According to r2SCANh, MgTiO2 [R3m] has a calculated band gap of 1.61 eV.
At the HSE06 level, SrCd2P2 [P-3m1, trigonal] shows a calculated band gap of 1.49 eV. In the lab, it shows a band gap of 1.29 eV (a direct gap, at 298 K, by photoluminescence, on a powder).
According to r2SCANh, TiSi2O6 [C2, monoclinic] has a calculated band gap of 5.83 eV.
At the HSE06 level, K2ZnF4 [Fd-3m, cubic] shows a calculated band gap of 7.30 eV.
At the DD-r2SCANH level, Li4H(NH2)3 [P1, triclinic] shows a calculated band gap of 7.51 eV.
At the r2SCAN level, LiBePO4 [P2_1/c, monoclinic] shows a calculated band gap of 7.10 eV.
At the DD-r2SCANH with spin-orbit coupling level, ZrNCl [P2_13, cubic] shows a calculated band gap of 3.93 eV. In the lab, ZrNCl (R-3m) shows a band gap of 2.5 eV.
At the r2SCAN level, SrPtSi [P2_13, cubic] shows a calculated band gap of 0.00 eV.
At the r2SCAN level, La2ZnIrO6 [P21/c] shows a calculated band gap of 0.17 eV.
According to HSE06, CsLaHf2S6 [C2/m, monoclinic] has a calculated band gap of 2.96 eV.
According to HSE06, SrGa2Se4 [Cccm, orthorhombic] has a calculated band gap of 2.78 eV.
According to HSE06, LiBaYSe3 [P2_1/m, monoclinic] has a calculated band gap of 2.20 eV.
At the HSE06 level, Ba3ZrO5 [Cm, monoclinic] shows a calculated band gap of 4.47 eV.
According to HSE06, AgBiF4 [P-6, hexagonal] has a calculated band gap of 4.83 eV.
According to r2SCAN+D4, ThNbSe2Br6 [C2/m, monoclinic] has a calculated band gap of 1.50 eV.
According to r2SCAN, RbRu2P2 [I4/mmm, tetragonal] has a calculated band gap of 0.00 eV.
According to HSE06, LaInO3 [Cmcm, orthorhombic] has a calculated band gap of 4.26 eV.
At the GW (G₀W₀@r2SCAN) level, NaOCN [Pmn21] (start: r²SCAN) shows a calculated band gap of 8.54 eV.
According to HSE06, La2O2Se [P-3m1] has a calculated band gap of 3.39 eV.
According to HSE06, BiI3 [P-31m, trigonal] has a calculated band gap of 2.88 eV. In experiments on BiI3 (R-3), the band gap is 1.7 eV (direct).
At the PBE level, NaCdAs [Pnma, orthorhombic] shows a calculated band gap of 0.00 eV.
At the HSE06 level, AgBiSnSe3 [C2/m, monoclinic] shows a calculated band gap of 0.34 eV.
At the r2SCAN+rVV10 level, NaBiF4 [P3, trigonal] shows a calculated band gap of 5.42 eV.
According to DD-r2SCANH with spin-orbit coupling, CaBe4CdAs4 [P-3m1, trigonal] has a calculated band gap of 0.85 eV.
At the r2SCAN level, Mo2CoP2 [Pnma, orthorhombic] shows a calculated band gap of 0.00 eV.
At the GW (G₀W₀@r2SCAN) level, ordered ZrBr1.5Cl0.5 [Cm, monoclinic] (start: r²SCAN) shows a calculated band gap of 0.97 eV.
At the HSE06 level, RbAlSb2 [Cm] shows a calculated band gap of 1.60 eV.
At the r2SCAN level, wurtzite ZnS shows a calculated band gap of 2.77 eV. In experiments on it, the band gap is 3.91 eV (2H, 2 K, gap at Gamma).
According to HSE06 with spin-orbit coupling, K2AuSb [Cmcm] has a calculated band gap of 1.39 eV.
At the HSE06 level, Na2PdC2 [P-3m1, trigonal] shows a calculated band gap of 1.50 eV. As measured, Na2PdC2 (P-3m1) has a smallest direct gap of 2.09 eV (powder, diffuse reflectance).
According to HSE06, Ba4Ta2O9 [P-3m1, trigonal] has a calculated band gap of 4.93 eV.
At the r2SCAN+rVV10 level, CaIn2AsP [P-3m1, trigonal] shows a calculated band gap of 0.68 eV.